DFT results

| compound | space group | case | functional | remark | result | experiment |
|---|---|---|---|---|---|---|
| NbTa2Si6 | C222 | - | MACE-MPA-0 (machine-learned potential) | - | formation energy -0.51 eV/atom | - |
| AgCoRu2 | Pmmm, no. 47 | - | MACE-MPA-0 (machine-learned potential) | - | formation energy 0.49 eV/atom | - |
| SnSi3O8 | C2/m, no. 12 | - | r²SCAN | doubtful: it includes the strain energy of another functional's geometry | formation energy -2.57 eV/atom | - |
| wurtzite copper(I) chloride | - | - | GFN1-xTB (tight binding) | - | mean atomic volume 20.9 Å³/atom | volume 21.25 Å³/atom (diffraction) |
| anti-NiAs-type niobium nitride | - | - | r2SCAN+rVV10 | - | density of states N(E) averaged over approximately EF ± 0.2 eV 0.294 states/eV per atom; mean Fermi velocity ⟨vF⟩ 4.220 10⁵ m/s | - |
| ZnCd4S2Te3 | R3m, no. 160 | - | Stillinger-Weber (force field) | without LO-TO splitting | top zone-centre optical mode 353 cm-1 | - |
| α-cobalt | P63/mmc, no. 194 | - | EAM (force field) | - | softest optical mode frequency at q = 0 (negative if unstable) 131.2 cm-1 | - |
| Ni6PtCo3Fe2 | Pm, no. 6 | +2% biaxial strain in the (010) plane, other dimensions held | optB88-vdW | - | density of states N(E) averaged over approximately EF ± 0.4 eV 1.085 states/eV per atom; spin polarisation near the Fermi level -55.24 %; largest local magnetic moment (spin contribution) 2.830 μ_B | - |
| GeSi5N8 | Pm, no. 6 | +3.38% shear strain between [001] and [010] | GGA-PBE | - | hole effective mass mh* harmonically averaged over directions 1.099 m0; strain energy 3.588 meV per atom; shear stress σs 3.095 GPa | - |
| TaTiBa2O6 | P4/mmm, no. 123 | at 12 GPa | PET-OMat-S (machine-learned potential) | - | mean atomic volume 12.8 Å³/atom | - |
| MgSnSeTe | P3m1, no. 156 | - | r²SCAN | - | hole effective mass mh* harmonically averaged over directions 0.174 m0 | - |
| PdRuGe2 | P21, no. 4 | +2.4% biaxial strain in the (001) plane | GGA-PBE | doubtful | density of states N(E) averaged over approximately EF ± 0.2 eV 0.209 states/eV per atom | - |